Calculated properties

We ran DFT-HSE06 on cubic TbY3O6 [Ia-3] and found that its cell volume per atom is 14.9 Å^3/atom.
When trigonal BiCuTe2 [P-3m1] is calculated with DFT-HSE06, the cell volume per atom is 29.8 Å^3/atom.
We ran DFT-r2SCAN on orthorhombic LiZnInAsP [Pmm2] and found that its cell volume per atom is 20.6 Å^3/atom.
We ran DFT-r2SCAN on orthorhombic Zn2MnS3 [Imm2] and found that its cell volume per atom is 20.2 Å^3/atom.
When LiTiRhSi [F-43m] is calculated with DFT-r2SCAN, the cell volume per atom is 13.1 Å^3/atom.
We ran DFT-r2SCAN on monoclinic RbIrNbO6 [P2] and found that its cell volume per atom is 15.3 Å^3/atom.
We ran DFT-r2SCAN on Ca2Ni9Ga8 [R-3m] and found that its cell volume per atom is 13.8 Å^3/atom.
We ran DFT-r2SCAN on BaAg2GeS4 [I-42m] and found that its cell volume per atom is 23.7 Å^3/atom. When it is measured, the volume is 23.36 Å³/atom (diffraction).
We ran r2SCAN+U on tetragonal ordered Zr0.5Ti0.5O2 [I4_1/amd] and found that its cell volume per atom is 12.3 Å^3/atom.
We ran DFT-r2SCAN on KInSb3P [P21/m] and found that its cell volume per atom is 33.0 Å^3/atom.
We ran DFT-r2SCAN on orthorhombic Ac2InN3 [Pnma] and found that its cell volume per atom is 18.0 Å^3/atom.
When orthorhombic La3Rh6Sb5 [Pmmn] is calculated with DFT-r2SCAN, the cell volume per atom is 21.8 Å^3/atom.
We ran DFT-r2SCAN on MgAs4 [P41212] and found that its cell volume per atom is 23.5 Å^3/atom. When MgAs4 (P41212) is measured, the volume is 22.91 Å³/atom (diffraction).
We ran DFT-r2SCAN on tetragonal Na2PdH4 [P4_2/mnm] and found that its cell volume per atom is 12.9 Å^3/atom.
We ran DFT-r2SCAN on tetragonal BeB2CN4 [I-4] and found that its cell volume per atom is 6.0 Å^3/atom.
When hexagonal Bi4Ta9Nb3S24 [P-62m] is calculated with DFT-HSE06, the cell volume per atom is 20.5 Å^3/atom.